According to optB88-vdW, AgMoCa2O6 [C2/m] has an enthalpy of formation of -2.47 eV/atom. According to LDA, PbPdI6 [R-3m] (+1.5% biaxial strain in the (0001) plane) (remark: doubtful: the average over energy may be far from the value at the Fermi level itself, and can even change the other way) has an electronic density of states near the Fermi level (within about 0.2 eV) of 0.594 states/eV per atom. At the HSE06 level, rubidium lithium molybdate [P31c] (-0.5% biaxial strain in the (0001) plane) (remark: doubtful) shows a hole conductivity effective mass (directional harmonic mean) of 3.747 m0. According to r2SCAN, MoSnGe2 [Pmc21] has an enthalpy of formation of 0.34 eV/atom. According to PBEsol, Ni2PdHf3 [P4/mmm] has a bulk modulus of 165 GPa. At the MS1 level, CoAl2TeO8 [Cmmm] (remark: doubtful: it includes the strain energy of another functional's geometry) shows an enthalpy of formation of -1.98 eV/atom. According to PBEsol, CuFeNiCo [Pmm2] (-1.5% biaxial strain in the (001) plane) has an electronic density of states near the Fermi level (within about 0.2 eV) of 0.784 states/eV per atom, a spin polarization around the Fermi energy of -54.09 %, a largest atomic spin magnetic moment of 2.517 μB, an energy difference ΔE with respect to the unstrained lattice of 6.161 meV atom⁻¹ and a ⟨σ_∥⟩ (tension positive) of -6.082 GPa. At the r2SCAN+rVV10 level, Hg3SnSe4 [I-42m] shows a calculated minimum direct energy gap of 1.185 eV. At the HSE06 level, MoLi2K2O4 [C2/m] (remark: doubtful: it includes the strain energy of another functional's geometry) shows an enthalpy of formation of -1.76 eV/atom. According to PBEsol, TaWN2 [P-6m2] (-1.2% biaxial strain in the (0001) plane) has a V/N of 10.2 Å³ per atom. At the r2SCAN level, Zr5S4 [I4/m] (+0.75% biaxial strain in the (001) plane) shows a strain perpendicular to the (001) plane of -0.587 %. At the PBEsol level, Ru7Ga3 [C2/m] shows an electronic density of states near the Fermi level (within about 0.2 eV) of 0.824 states/eV per atom, a Voigt–Reuss–Hill shear modulus of 79.15 GPa, a Young's modulus (Voigt–Reuss–Hill average) of 215.5 GPa, a VRH Poisson's ratio of 0.361, a speed of sound (longitudinal, polycrystalline) of 5.696 km/s and a polycrystalline transverse sound velocity of 2.657 km/s. At the HSE06 level, tungsten trisulphide [Pm-3m] (+1% uniaxial strain along [111], other dimensions held) shows a calculated band gap E_g of 0.00 eV. Experiment gives ZrLaNO2 (Pnma) a band gap of 2.8 eV. At the HSE06@PBE level, ZrLaNO2 [I212121] shows a calculated band gap E_g of 3.55 eV. At the PBEsol level, Ga7P2Bi4Sb [R3m] shows an electronic density of states near the Fermi level (within about 0.4 eV) of 0.125 states/eV per atom. According to RPA@PBEsol, V3N [P-6m2] (remark: doubtful: it includes the strain energy of another functional's geometry) has an enthalpy of formation of -0.43 eV/atom.